Computed values

Q: What does PBE give for the Ni-Al compound NiAl2 (P21/m, No. 11)?
A: The volume is 13.7 Å³ per atom.

Q: What does r2SCAN give for HfSi3O8 (Immm, No. 71)?
A: The volume is 9.0 Å³ per atom.

Q: What does PET-OMat-S (machine-learned potential) give for YAl2GaN4 (yttrium aluminum gallium nitride) (P2/m, No. 10)?
A: The volume is 10.4 Å³ per atom.

Q: What does GFN1-xTB (tight binding) give for silicon carbide (Ama2, No. 40) (remark: doubtful: it relaxed to a cell whose proportions differ from the given one's by over 8%)?
A: The volume is 12.2 Å³ per atom.
When SiC (R3m) is measured, the volume is 10.33 Å³/atom (diffraction).

Q: What does r2SCAN give for AlCu (P-6m2)?
A: The volume is 13.3 Å³ per atom.
When AlCu (C2/m) is measured, the volume is 14.03 Å³/atom (diffraction).

Q: What does MEAM (force field) give for Si5C (Imm2, No. 44)?
A: The volume is 16.8 Å³ per atom.

Q: What does PET-OMat-S (machine-learned potential) give for Cu3AsS4 (Pmn21, No. 31)?
A: The volume is 18.6 Å³ per atom.
Experimentally, it has a volume of 18.27 Å³/atom (diffraction).

Q: What does PBE give for SnGe2STe2 (Cm, No. 8)?
A: The volume is 27.7 Å³ per atom.

Q: What does LDA give for SnBiSbS4 (R3m, No. 160)?
A: The volume is 23.6 Å³ per atom.

Q: What does PBEsol give for ordered PbS0.5Se0.5 (P4/mmm, No. 123)?
A: The volume is 27.1 Å³ per atom.

Task: estimate the r2SCAN+D3(BJ) result for SnGe2SiO8 (P-1, No. 2).
Answer: volume 9.5 Å³ per atom

Task: estimate the PBE+D3 result for Li2AgBr3 (lithium silver bromide) (C2/m, No. 12).
Answer: volume 22.0 Å³ per atom

Task: estimate the MACE-MPA-0+D3(BJ) (machine-learned potential) result for antimony telluride (Pnma, No. 62).
Answer: volume 32.4 Å³ per atom
Measurements on Sb2Te3 (R-3m) find a volume of 31.24 Å³/atom (diffraction).

Task: estimate the PBE result for PtSb2 (P-3m1).
Answer: volume 24.6 Å³ per atom
When PtSb2 (Pa-3) is measured, the volume is 22.28 Å³/atom (diffraction).

Q: What does PBEsol give for InGaAl2Se6 (R3)?
A: The volume is 21.7 Å³ per atom.

Task: estimate the MACE-MPA-0 (machine-learned potential) result for WTeO6 (P21) (remark: doubtful).
Answer: volume 13.7 Å³ per atom

Q: What does LDA give for the W-Al compound WAl2 (Cmmm, No. 65)?
A: The volume is 14.7 Å³ per atom.

Q: What does PBE give for TiGeSi (C2/c, No. 15)?
A: The volume is 15.2 Å³ per atom.

Q: What does PBE give for HfTi2N3 (hafnium titanium nitride) (Immm, No. 71)?
A: The volume is 10.4 Å³ per atom.

Task: estimate the bond-order (force field) result for cubic zinc telluride.
Answer: volume 27.4 Å³ per atom
Experimentally, ZnTe (F-43m) has a volume of 28.22 Å³/atom (diffraction).

Task: estimate the PET-OMat-S (machine-learned potential) result for the K-Pt-Ni compound K4PtNi (R-3m, No. 166).
Answer: volume 38.4 Å³ per atom

Q: What does PBEsol give for TiNb4AlC2 (titanium niobium aluminum carbide) (P-6m2, No. 187)?
A: The volume is 14.5 Å³ per atom.

Q: What does EAM (force field) give for L10 FeNi (P4/mmm)?
A: The volume is 10.3 Å³ per atom.
When FeNi (P4/mmm) is measured, the volume is 11.49 Å³/atom (diffraction).

Q: What does PET-MAD-S 1.6 (machine-learned potential) give for MgCd3O4 (Cm)?
A: The volume is 15.0 Å³ per atom.

Task: estimate the PBE+D3(BJ) result for WSTe (R3m, No. 160).
Answer: volume 20.6 Å³ per atom

Task: estimate the PBE result for Gd3AlC (Pm-3m).
Answer: volume 24.1 Å³ per atom

Q: What does PBEsol give for Hf5TiCr2N8 (I4/mmm)?
A: The volume is 10.6 Å³ per atom.

Task: estimate the PBE result for tungsten dioxide (P21/c, No. 14).
Answer: volume 10.3 Å³ per atom
As measured, it has a volume of 11.09 Å³/atom (diffraction).

Q: What does PBEsol give for the Hf-Sn compound HfSn2 (P6222, No. 180)?
A: The volume is 21.8 Å³ per atom.

Task: estimate the PBE result for chalcopyrite CuAlS2 (I-42d).
Answer: volume 18.8 Å³ per atom
Experiment gives it a volume of 18.38 Å³/atom (diffraction).

Task: estimate the PET-OMat-S (machine-learned potential) result for Na2TaNbO6 (sodium tantalum niobium oxide) (R-3, No. 148).
Answer: volume 12.3 Å³ per atom

Task: estimate the PET-OMat-S (machine-learned potential) result for ε-Au3In.
Answer: volume 18.9 Å³ per atom
In experiments on it, the volume is 17.98 Å³/atom (diffraction).